Computed values

PBE+D3(BJ) gives Al4Se3S [P3m1] (+1% uniaxial strain along [11-20], other dimensions held) a calculated band gap of 1.1 eV.

RPBE predicts that Pb2BiNbO6 [Amm2] (-2% biaxial strain in the (010) plane) (remark: doubtful: it relaxed to a cell whose proportions differ from the given one's by over 8%) has a volume of 19 Å³ per atom.

r²SCAN predicts that Ge2Si [I-4m2] (+1% biaxial strain in the (110) plane) has a lowest optical phonon at the zone centre (negative if imaginary) of 84.51 cm⁻¹.

GGA-PBEsol gives TiSnSi2O8 [P3] (P3 order with 50% unlike pairs) (remark: doubtful: it includes the strain energy of another functional's geometry) a formation energy of -2.5 eV per atom.

CHGNet 0.3.0 (machine-learned potential) predicts that CoHg5O6 [P3m1] (remark: doubtful: it relaxed to a cell whose proportions differ from the given one's by over 8%) has a lowest optical phonon at the zone centre (negative if imaginary) of 20.13 cm⁻¹.

GGA-PBE predicts that CsCr2O6 [Fd-3m] has a formation energy of -1.6 eV per atom.

GGA-PBE predicts that LiBiTi2O6 [R3] (+2% biaxial strain in the (0001) plane, other dimensions held) has a hole mass (harmonic mean over directions) of 2.562 m_e.

PET-OMAD-S (machine-learned potential) gives SiGe5N8 [Pm] (+2.4% uniaxial strain along [010]) a volume of 12 Å³ per atom.

r²SCAN gives Pt2GeSi [P21/m] (on the lattice of Ni2GeSi) a density of states within about 0.2 eV of the Fermi level of 0.191 states/eV per atom.

PBE+U gives LiNi2Cu3F12 [Cmmm] a lattice constant a of 6.687 Å, a lattice constant b of 6.804 Å and a lattice constant c of 9.115 Å.

r²SCAN predicts that TiWN2 [R-3m] has a volume of 10 Å³ per atom.

DFT-LDA gives PbZnSeTe [P3m1] a hole mass (harmonic mean over directions) of 0.481 m_e.

GGA-PBEsol gives HgZn5Se3Te3 [P3m1] a bulk modulus of 53 GPa.

GGA-PBEsol predicts that CoRuSi2Ge2 [R-3m] has a formation energy of -0.3 eV per atom.

WC predicts that CsCu3S2 [P-3m1] has a hole mass (harmonic mean over directions) of 0.731 m_e.

HSEsol predicts that MgZn4O5 [I-4m2] (-2.25% uniaxial strain along [001]) has a calculated smallest direct gap of 2.694 eV. In the lab, Zn0.8Mg0.2O (alloy, Fm-3m) shows a smallest direct gap of 4.73 eV (film, abstract says band gap).